Calculated properties

Q: What does r2SCAN meta-GGA give for B3 BeS (-3% uniaxial strain parallel to [001]) (remark: without LO-TO splitting)?
A: The highest optical phonon frequency at Γ is 575 cm⁻¹.

Task: estimate the GFN1-xTB (tight binding) result for SnSi7 (Amm2).
Answer: min. optical phonon freq. at Γ (imag. as negative) 46.89 cm⁻¹

Q: What does r2SCAN meta-GGA give for cubic SrF2 (Fm-3m) (+1% biaxial strain in the (110) plane)?
A: The strain energy per atom is 1.306 meV atom⁻¹ and the direction-averaged in-plane stress σip (positive for tension) is 1.232 GPa.

Q: What does PBEsol+D3(BJ) give for trigonal Ga2AlSb3 (P3m1)?
A: The volume per atom is 28.2 Å³ per atom.

Task: estimate the r2SCAN meta-GGA result for orthorhombic NbMoO4 (Pmn21).
Answer: ρ 6.141 g/cc, ⟨dNN⟩ 1.977 Å, cell parameter a 2.817 Å, lattice parameter b 9.853 Å, lattice constant c 4.926 Å and average Mo-site bond length (6 nearest neighbors) 2.028 Å

Q: What does rSCAN give for tetragonal Sn3STe2 (I4/mmm)?
A: The theoretical bandgap is 0.00 eV.

Q: What does DFT-LDA give for MnTe (P63/mmc)?
A: The average vF is 3.278 10⁵ m/s and the largest on-site spin moment is 4.180 Bohr magnetons.
Experiment gives it an ordered moment of 4.62 μB (for Mn, at 2 K, by neutron diffraction, on a single crystal).

Task: estimate the SevenNet-l3i5 (machine-learned potential) result for orthorhombic Ru2IrCuAl4 (Pmmm).
Answer: volume per atom 13.4 Å³ per atom